Calculated properties

monoclinic lutetium aluminum niobium oxide LuAlNb$_{2}$O$_{8}$ in Cm; DFT (PBEsol); arithmetic mean of the Voigt and Reuss shear moduli 48.47 GPa; Young's modulus E in the Hill approximation 132.0 GPa; Voigt-Reuss-Hill Poisson ratio ν$_{VRH}$ 0.362; polycrystalline P-wave velocity 6.451 km/s; polycrystalline shear wave velocity 3.000 km/s
orthorhombic PtPdAgIn intermetallic in Cmm2; DFT (PBEsol); mean atomic volume 16.3 A^3/atom
orthorhombic strontium oxide SrO$_{3}$ in Aea2; SevenNet-0+D3(BJ) (machine-learned potential); E$_{form}$ -1.51 eV atom⁻¹
orthorhombic MnIr$_{2}$ intermetallic in Cmmm, +3.6% uniaxial deformation along [010], cell otherwise fixed; DFT (PBEsol); mean density of states in a window of roughly ±0.2 eV centred on E$_{F}$ 0.956 states/eV per atom; spin polarization around the Fermi energy 38.24 %; highest spin moment of any atom 2.640 μB
Tl2SbBi in I-42d; DFT (LDA); E$_{form}$ 0.18 eV atom⁻¹
WSi in P213; MS1; mean density of states in a window of roughly ±0.2 eV centred on E$_{F}$ 0.555 states/eV per atom
tetragonal NaAgCdSnO$_{4}$ in I$\bar{4}$; DFT (r2SCAN); mean atomic volume 16.1 A^3/atom
cubic Ni$_{7}$Cu intermetallic in Fm$\bar{3}$m; DFT (PBEsol) (remark: without LO-TO splitting); maximum zone-center phonon frequency (no LO-TO splitting) 314 cm^-1
rhombohedral rubidium iridium sulfide RbIrS$_{2}$ in R$\bar{3}$m; TPSS; E$_{form}$ -0.33 eV atom⁻¹
tetragonal titanium telluride TiTe in I4$_{1}$md; MACE-MPA-0 (machine-learned potential) (remark: without LO-TO splitting); maximum zone-center phonon frequency (no LO-TO splitting) 197 cm^-1
orthorhombic KPS$_{3}$ in Immm; hybrid DFT (HSE06); calculated bandgap 2.74 eV
tetragonal yttrium iridium phosphide YIrP$_{2}$ in I$\bar{4}$m2; LDA (VWN); mean density of states in a window of roughly ±0.2 eV centred on E$_{F}$ 0.453 states/eV per atom; mean Fermi velocity ⟨v$_{F}$⟩ 4.507 10⁵ m/s
rhombohedral Al$_{6}$TeO$_{12}$ in R$\bar{3}$; G0W0+BSE; ground-state direct-exciton binding energy 1.050 eV; refractive index at λ = 589 nm from the Bethe–Salpeter equation 1.861
Ru3WO8 in Immm; DFT (r2SCAN); mean density of states in a window of roughly ±0.4 eV centred on E$_{F}$ 0.444 states/eV per atom; maximum zone-centre vibrational frequency of the computational cell 790.5 cm^-1
trigonal hafnium tin sulfide HfSnS$_{4}$ in P3m1, -1.5% equibiaxial strain in (0001); vdW-DF-C09; E$_{strain}$ 5.186 meV/atom; direction-averaged in-plane stress σ$_{ip}$ (positive for tension) -2.532 GPa
tetragonal RhSn$_{2}$ intermetallic in I4/mcm, +2% equibiaxial strain in (001); DFT (r2SCAN); lattice constant a 6.563 Å; cell parameter along the c axis 5.635 Å; theoretical density 9.313 g/cm³; average nearest-neighbour interatomic distance 2.828 Å; minimum first-shell distance around Rh 2.817 Å; longest Rh–neighbour distance in the first coordination sphere 2.833 Å [measured: unstrained RhSn2 (CoGe2 type): density 9.39 g/cm³ (low-temperature form); unstrained RhSn2 (high-temperature form, CuAl2 type (C16), I4/mcm): a = 6.412, c = 5.655 Å (X-ray diffraction)]
cubic V$_{3}$Cr intermetallic in Fm$\bar{3}$m; WC (remark: doubtful: it includes the strain energy of another functional's geometry); ΔE$_{mix}$ vs. Im$\bar{3}$m V and Im$\bar{3}$m Cr -31.64 meV/atom
TiMo2Pt in Ama2; DFT (PBEsol); mean atomic volume 15.2 A^3/atom
Mg3ZnO4 in Pmmm, +1.2% biaxial strain in the (001) plane; HSE06+BSE; refractive index at λ = 589 nm from the Bethe–Salpeter equation 1.932
rhombohedral Ag$_{2}$BaGeCl$_{6}$ in R3; DFT (PBEsol); arithmetic mean of the Voigt and Reuss shear moduli 4.79 GPa; Young's modulus E in the Hill approximation 13.62 GPa; C$_{11}$ 36.00 GPa; C$_{12}$ 28.14 GPa; C$_{13}$ 25.98 GPa
trigonal TaMn$_{3}$Ge$_{2}$C$_{2}$ in P3m1; SevenNet-l3i5 (machine-learned potential); E$_{form}$ -0.18 eV atom⁻¹
monoclinic K$_{3}$RbAg$_{2}$Bi$_{2}$ intermetallic in Pm; DFT (LDA); mean atomic volume 33.1 A^3/atom
tetragonal Ga$_{3}$P$_{2}$As in I$\bar{4}$m2, -3% equibiaxial strain in (001); PBEsol on HSE06 bands with spin–orbit coupling; mean mobility of electrons over crystal directions at 300 K 395.5 cm²/Vs; electron mobility at 300 K averaged over directions in the strained plane 333.1 cm²/Vs; electron drift mobility at 300 K, perpendicular to the strain plane 520.4 cm²/Vs; hole mobility at 300 K averaged over x, y and z 685.6 cm²/Vs; average μ$_{h}$ in the strain plane at 300 K 751.5 cm²/Vs; μ$_{h}$ (300 K, perpendicular to the strained plane) 553.6 cm²/Vs
La2PTe in P4/mmm; DFT (r2SCAN); mean atomic volume 31.1 A^3/atom
trigonal Hf$_{3}$PtZn$_{2}$ intermetallic in P$\bar{3}$m1; DFT (PBEsol); calculated bandgap 0.00 eV
tetragonal sodium oxide NaO in P4$_{2}$/mnm; hybrid DFT (HSE06); theoretical density 2.125 g/cm³; average nearest-neighbour interatomic distance 1.890 Å; lattice constant a 5.422 Å; cell parameter along the c axis 4.146 Å; average distance from the Na site to its 4 nearest neighbors 2.276 Å [measured: NaO (P-62m): density 2.61 g/cm³]
hexagonal Hf$_{4}$AlB$_{2}$Te in P$\bar{6}$m2; DFT (LDA) (remark: doubtful: it includes the strain energy of another functional's geometry); E$_{form}$ -0.57 eV atom⁻¹
Cs6Ag3AuI2 in I4mm; DFT (LDA) (remark: doubtful: it includes the strain energy of another functional's geometry); E$_{form}$ -0.51 eV atom⁻¹
α-PbO2-type GeO$_{2}$, applied [001]–[010] shear of +5.4%; rigid-ion Morse (force field) (remark: without LO-TO splitting); maximum zone-center phonon frequency (no LO-TO splitting) 944 cm^-1 [measured: unstrained GeO2 (rutile-type, P42/mnm): highest zone-centre phonon 873 cm⁻¹ (300 K, micro-Raman spectroscopy)]
trigonal indium gallium aluminum nitride InGaAlN$_{3}$ in P3m1, at 2.5 GPa; r2SCANh; calculated direct gap E$_{g}$,dir 1.911 eV
monoclinic Ta$_{2}$NbCN$_{2}$ in Pm; DFT (PBEsol); mean atomic volume 11.5 A^3/atom
rhombohedral PbSnSSe in R3m, +1.6% uniaxial deformation along [1$\bar{1}$00], cell otherwise fixed; CHGNet 0.3.0 (machine-learned potential) (remark: doubtful: the cells may differ in a second way, such as a distortion that only some of them made, so their differences needn't come from the stated change; without LO-TO splitting); maximum zone-center phonon frequency (no LO-TO splitting) 170 cm^-1